Simulation summary

Ga4 Sc1 V2 (space group I4/mmm, No. 139), at 8 GPa by PET-OMAD-S (machine-learned potential) → volume 14.2 Å³/atom
Sc8 Si1 (space group I4/mmm, No. 139) by MACE-MPA-0 (machine-learned potential) (remark: without LO-TO splitting) → highest phonon wavenumber at q = 0 (without LO–TO splitting) 246 cm⁻¹
Al1 Cd3 Ni4 (space group I4/mmm, No. 139) by MACE-MPA-0 (machine-learned potential) (remark: without LO-TO splitting) → highest phonon wavenumber at q = 0 (without LO–TO splitting) 246 cm⁻¹
Ba2 Sn1 Zn1 (space group Imm2, No. 44) by r²SCAN → E_form -0.47 eV per atom
C₄H₅N₃O₂ (space group P1, No. 1) by r2SCAN+rVV10 → electron effective mass m* 2.47 m_e
Bi2 P2 Sc1 Ti3 (space group P3m1, No. 156), P3m1 order with 24% unlike pairs by r²SCAN → lattice constant a 3.711 Å, length of lattice vector c 13.19 Å, volumetric mass density 7.059 g/cm3, mean NN distance 2.592 Å
Ir1 Li1 Sn1 Zr1 (space group P4̄3m, No. 215) by PBEsol → volume 16.8 Å³/atom
N1 Ni8 (space group Fm3̄m, No. 225) by LDA → density of states within about 0.2 eV of the Fermi energy 1.419 states/eV per atom, spin polarisation in the vicinity of the Fermi level -36.80 %, maximum spin magnetic moment on a single atom 0.567 Bohr magnetons
S2 Se4 Ti2 W1 (space group P3m1, No. 156) by GFN1-xTB (tight binding) (remark: doubtful: it relaxed to a cell whose proportions differ from the given one's by over 8%; without LO-TO splitting) → highest phonon wavenumber at q = 0 (without LO–TO splitting) 422 cm⁻¹
Ag1 Ba1 Ga1 Pd1 (space group R3m, No. 160) by SevenNet-0 (machine-learned potential) → elastic tensor component C44 13.05 GPa, Poisson's ratio (Voigt–Reuss–Hill average) 0.348, aggregate compressional wave velocity VP 3.188 km s⁻¹, aggregate shear-wave velocity VS 1.539 km s⁻¹, Debye temperature from elastic constants 174.6 K
HfVSe3Te (space group P3m1), on the lattice of HfTaSe3Te by PBEsol+DMFT → maximum PM-phase persistent d-shell moment 1.245 Bohr magnetons, maximum short-time (τ = 0) d-shell moment 2.147 Bohr magnetons, m*/m_band 2.271
Al1 Cu1 Ni2 (space group Pmmn, No. 59) by PET-OMat-S (machine-learned potential) → E_form -0.38 eV per atom [measured: Al1 Cu1 Ni2 (alloy, Pm-3m): formation enthalpy -155.6 kJ/mol, or -0.4032 eV/atom (high-temperature direct reaction calorimetry)]
Ba3GeO (space group Pnma), +1.2% shear strain between [001] and [100] by GW (G0W0 from r2SCAN) → calculated smallest valence-to-conduction band gap at the same k-point 0.677 eV [measured: Ba3GeO (Pnma): optical gap 0.58 eV (at an unstated temperature, by diffuse reflectance, on a polycrystal)]
Cd2 Mg1 Se3 (space group Immm, No. 71), on the lattice of Ca2MgSe3 by M08-SO → calculated Eg 2.77 eV
Al5 Rh1 Zr1 (space group P4/mmm, No. 123) by AM05 → density of states within about 0.2 eV of the Fermi energy 0.326 states/eV per atom
beta-NiMn, +2% uniaxial strain along [001], other dimensions held by PET-OMat-S (machine-learned potential) → strain energy 2.674 meV per atom, uniaxial stress σ (positive in tension) 3.367 GPa
F2 Se1 Th1 (space group Pmmn, No. 59) by DD-r2SCANH → calculated Eg 3.83 eV
N2 Ni1 O1 Sr3 (space group P4/mmm, No. 123), +1.5% biaxial strain in the (001) plane, other dimensions held by PBEsol → net spin moment 0.00 μB per atom
As3 In5 P1 Sb1 (space group Imm2, No. 44) by PET-OMAD-S (machine-learned potential) (remark: without LO-TO splitting) → highest phonon wavenumber at q = 0 (without LO–TO splitting) 290 cm⁻¹
Cs4K2SbP (space group P-6m2), -1% uniaxial strain along [0001] by r²SCAN → electron effective mass m* 0.21 m_e
Bi2TeO6 (space group Cmce), at 9 GPa by r2SCAN+rVV10 → electron effective mass m* 0.50 m_e
Mn1 Pd4 Sc5 (space group P4/mmm, No. 123), spins alternating (001) planes by HSE06 → density of states within about 0.4 eV of the Fermi energy 0.538 states/eV per atom
Sn4H6Cl10Si4 (space group P-1) by r2SCAN+D3(BJ) → volume 25.2 Å³/atom
Cl2 O1 S1 (space group P2₁/m, No. 11) by rev-vdW-DF2 → volume 23.7 Å³/atom